Calculated properties

At the DFT-PBEsol level, ZrNi$_2$Ge$_2$ in I4/mmm, tetragonal shows a volume of 14.4 Å³/atom.

At the DFT-PBEsol level, PtTi$_5$ in P2/m, monoclinic shows a volume of 15.9 Å³/atom.

According to DFT-PBEsol, KMgAgSe2 in P2/c has a volume of 26.7 Å³/atom.

At the DFT-PBEsol level, Pd$_8$V$_3$Ti in C2/m, monoclinic (remark: doubtful: it relaxed to a cell whose proportions differ from the given one's by over 8%) shows a volume of 14.1 Å³/atom.

At the DFT-r2SCAN level, NiIrY$_2$ in Fm$\bar{3}$m, cubic shows a volume of 19.6 Å³/atom.

At the DFT-r2SCAN level, Cu$_2$YGd$_3$O$_8$ in Amm2, orthorhombic shows a volume of 12.6 Å³/atom.

At the MACE-MPA-0 (machine-learned potential) level, Hf2AgPdCu2 in I4/mmm shows a volume of 16.6 Å³/atom.

According to r²SCAN+D3(BJ)-ATM, Zr2VC in P63/mmc has a volume of 16.5 Å³/atom.

At the PET-MAD-S 1.6 (machine-learned potential) level, PdPt2F9 in P321 shows a volume of 14.2 Å³/atom.

According to DFT-PBEsol, HgIr$_3$La$_2$ in R$\bar{3}$m, rhombohedral has a volume of 19.6 Å³/atom.

At the HSE06+D3 level, Al$_4$SeS$_3$Cl$_4$ in P3m1, trigonal shows a volume of 24.6 Å³/atom.

According to vdW-DF2, Mg2ZnS2Se in Cmc21 has a volume of 24.8 Å³/atom.

According to DFT-r2SCAN, Zn$_2$MgSe$_2$Te in Cm, monoclinic has a volume of 25.8 Å³/atom.

According to PET-OMat-S (machine-learned potential), ThCr2Si2-type TbIr₂Si₂ has a volume of 16.7 Å³/atom. In the lab, TbIr2Si2 (I4/mmm) shows a volume of 16.22 Å³/atom (diffraction).

At the DFT (LDA) level, Al$_2$Mn$_2$WCrMo$_2$ in P$\bar{4}$m2, tetragonal (remark: doubtful) shows a volume of 13.0 Å³/atom.

According to DFT-r2SCAN, F₆NaRh in Fm3̄m has a volume of 17.5 Å³/atom.